Computed values

- Co₃Sc₂Ta (space group Cmmm): DFT-r2SCAN average partial charge on scandium by Bader partitioning 1.47 e, average partial charge on tantalum by Bader partitioning 0.88 e, average partial charge on cobalt by Bader partitioning -1.27 e
- CoMnP (space group Pnma): DFT-r2SCAN absorptive part of the interband relative permittivity at 0.5 eV 28, absorptive part of the interband relative permittivity at 0.75 eV 31, absorptive part of the interband relative permittivity at 1 eV 32, absorptive part of the interband relative permittivity at 1.25 eV 36, absorptive part of the interband relative permittivity at 1.5 eV 31, absorptive part of the interband relative permittivity at 2 eV 22
- Ba2Ca2BiPO (space group I4mm): r²SCAN+rVV10 closest Ca–O contact distance 2.39 Å, closest Ba–O contact distance 2.65 Å, closest Ca–P contact distance 3.12 Å, closest Ca–Bi contact distance 3.34 Å
- ClH₃K₄ (space group Cmmm): r²SCAN+rVV10 volume 24.8 Å3/atom
- SnSb7 (space group Pm): r²SCAN+rVV10 electric field gradient (EFG) Vzz at tin nuclei 5.06 ×10²¹ V/m², (Vxx − Vyy)/Vzz at the Sn site 0.08
- Ba₂Cu₂O₈PbTl₂ (space group I4/mmm): DFT-HSE06 calculated band gap Eg 1.14 eV
- C₁₂H₁₄N₂O (space group P2₁): r²SCAN+rVV10 volume 9.0 Å3/atom
- GaIrLa₂Ni (space group P4/nmm): DFT-r2SCAN g(EF) 0.69 per eV per atom
- SbPoCl (space group P3m1): r²SCAN+rVV10 mn* parallel to the (001) plane 0.10 m0, electron effective mass along c 0.24 m0
- C₇H₆ClN₅Zn (space group P2₁/c): r²SCAN+rVV10 1s orbital population per H atom (occupied states) 0.7, H 1s-band center vs. VBM (occupied states) -4.98 eV, 3p orbital population per Cl atom (occupied states) 5.7, Cl 3p-band center vs. VBM (occupied states) -0.59 eV
- C₁₀H₁₂I₈N₂Te (space group C2/c): r²SCAN+rVV10 energy offset between the first and second valence bands 0.00 eV
- AmFrO₈P₂ (space group C2/m): r²SCAN shifted to the HSE06 gap principal refractive index at 589 nm (axis inclined 24° to c) 2.14, refractive index along the b axis at 589 nm 2.71, refractive index at 589 nm for light polarized at 30° to a 2.72
- Al₁₅AuLa₅Pt₄ (space group I4mm): DFT-r2SCAN shear modulus 49.4 GPa, Young's modulus 127 GPa, Poisson's ratio 0.28, density ρ 6.73 g/cm^3, K 96.0 GPa, universal anisotropy index A^U 0.09
- ordered TiSb₀.₅P₀.₅ (space group R3m): DFT-r2SCAN density of states at the Fermi level with spin-orbit coupling 0.18 per eV per atom
- Cs₃I₈Rb₃V (space group R3̄m): r²SCAN+U+rVV10 volume 52.9 Å3/atom
- ScHf2Co3 (space group P4/mmm): DFT-r2SCAN 3d orbital population per Sc atom (occupied states) 1.9, scandium 3d band centre (filled states only, Fermi level at zero) -1.87 eV, 5d orbital population per Hf atom (occupied states) 3.2, hafnium 5d band centre (filled states only, Fermi level at zero) -2.56 eV, 3d orbital population per Co atom (occupied states) 7.8, cobalt 3d band centre (filled states only, Fermi level at zero) -2.21 eV
- AsI₃Zn₃ (space group Pm): DFT-HSE06 calculated band gap Eg 2.51 eV
- Tc3Se4Cl (space group P-1): r²SCAN+rVV10 in-plane me* 0.88 m0, electron density-of-states effective mass 2.7 m0, 300 K effective density of conduction-band states NC 1.1e+20 cm⁻³, energy separation to the next conduction band 0.37 eV, hole mass 0.68 m0, mh* (∥ layers) 0.67 m0
- Co₂In₄MgZr₄ (space group P2/m): DFT-r2SCAN d ln M/d ln V 1.82, K 89.5 GPa
- F₆LiLuRb₂ (space group Fm3̄m): DFT-r2SCAN 4p orbital population per Rb atom (occupied states) 5.9, Rb 4p-band center vs. VBM (occupied states) -7.54 eV, 5d orbital population per Lu atom (occupied states) 1.1, Lu 5d-band center vs. VBM (occupied states) -2.41 eV, 4f orbital population per Lu atom (occupied states) 14, Lu 4f-band center vs. VBM (occupied states) -0.34 eV
- MgAl2TiO6 (space group R3): DFT-r2SCAN volume 9.3 Å3/atom
- AuGa₂Sc (space group P4/mmm): DFT-r2SCAN reflectance trough wavelength 650 nm, reflectivity at the dip wavelength 57 %
- CdNa₂Pb (space group F4̄3m): DFT-r2SCAN avg. Bader vol. (Na) 10.4 Å^3, avg. Bader vol. (Cd) 33.5 Å^3, avg. Bader vol. (Pb) 45.8 Å^3
- Cu₃F₆KO₈P₃ (space group C2/c): DFT-r2SCAN effective density of states in the valence band at room temperature 7.5e+20 cm⁻³, ΔE to next VB (same spin) 0.00 eV, absolute VBM↑–VBM↓ separation 0.53 eV
- TiNi2P2 (space group P-3m1): DFT-r2SCAN small-sphere absorption in water over the 400–700 nm range 15 μm²/μm³, small-sphere absorption in water over the 700–1350 nm range 7.0 μm²/μm³
- P₃Pd₂Sr (space group P2₁/c): DFT-r2SCAN avg. Bader vol. (Sr) 21.0 Å^3, avg. Bader vol. (Pd) 23.0 Å^3, avg. Bader vol. (P) 21.1 Å^3
- Br₆Ca₂Mn (space group P3̄1m): r²SCAN+U+rVV10 calculated band gap Eg 4.33 eV
- RhSr₃Zn₂ (space group Pnma): DFT-r2SCAN 4d orbital population per Rh atom (occupied states) 9.0, rhodium 4d band centre (filled states only, Fermi level at zero) -2.01 eV, 3d orbital population per Zn atom (occupied states) 10, zinc 3d band centre (filled states only, Fermi level at zero) -7.32 eV
- Be₂Cl₈CsV (space group R3̄): r²SCAN+U+rVV10 average partial charge on cesium by Bader partitioning 0.88 e, average partial charge on beryllium by Bader partitioning 1.72 e, average partial charge on vanadium by Bader partitioning 1.80 e, average partial charge on chlorine by Bader partitioning -0.77 e
- Al₉BaMn₂ (space group P6/mmm): DFT-r2SCAN net magnetic moment μ 0.32 μ_B/atom
- Sn (space group I4/m): DFT-r2SCAN volume 28.0 Å3/atom [experimental value: Sn (I41/amd): volume = 27.05 Å³/atom (diffraction)]
- Ag₂CeCl₉Rb₃ (space group P3̄m1): r²SCAN+rVV10 shifted to the HSE06 gap refractive index for 589 nm light polarised normal to the c axis 1.28, real part of the refractive index for E ∥ c at 589 nm 1.33